Simulation summary

PET-OMAD-S (machine-learned potential) predicts that intermetallic TaW (Pmm2, orthorhombic) has a V/N of 16.9 Å³ per atom.
PBEsol gives intermetallic Cu5Sn (P2/m, monoclinic) a V/N of 13.0 Å³ per atom.
OFR2 gives the hafnium tin nitride Hf2SnN (R3m, rhombohedral) a V/N of 16.3 Å³ per atom.
r2SCAN predicts that CGe3PbSi3 (Amm2, orthorhombic) (+0.75% biaxial strain in the (010) plane) has a V/N of 19.4 Å³ per atom.
r2SCAN gives AsGa2In2P3 (Fmm2, orthorhombic) a V/N of 23.5 Å³ per atom.
r2SCAN+SOC predicts that intermetallic TiRh2Sn (Fmmm, orthorhombic) has a V/N of 15.5 Å³ per atom.
PBEsol predicts that CdHg6Se5Te2 (R3m, rhombohedral) has a V/N of 30.3 Å³ per atom.
LDA gives CaZrO3 (R3c) a V/N of 12.7 Å³ per atom. As measured, CaZrO3 (Pm-3m) has a volume of 12.99 Å³/atom (diffraction).
r2SCAN+D3(BJ) gives AsGa2N2Sb (P3m1, trigonal) a V/N of 17.0 Å³ per atom.
HSE12 gives intermetallic W2AlRh (Pmm2, orthorhombic) a V/N of 14.9 Å³ per atom.
r2SCAN+rVV10 predicts that the silver hafnium chloride Ag2HfCl6 (P-31m, trigonal) has a V/N of 25.1 Å³ per atom.
r2SCAN gives γ-AlTi a V/N of 16.1 Å³ per atom.
optB88-vdW gives Hf2SSe5Ti (Cm, monoclinic) (at 3 GPa) a V/N of 22.6 Å³ per atom.
optB88-vdW gives monoclinic Cu2S3Si a V/N of 17.9 Å³ per atom.
LAK gives half-Heusler MgPtSb (F-43m, cubic) (-0.5% biaxial strain in the (110) plane) a V/N of 21.2 Å³ per atom.
MS-B86bl predicts that PdAuNiIn (Pmmm) has a V/N of 15.4 Å³ per atom.